First-principles data

In experiments on NaOsO3 (Pnma), the ordered moment is 1 μB (for Os, by neutrons and x-rays). According to r2SCAN, the sodium osmium oxide NaOsO3 [No. 62] has a spin contribution to the Os magnetic moment of 1.04 μB.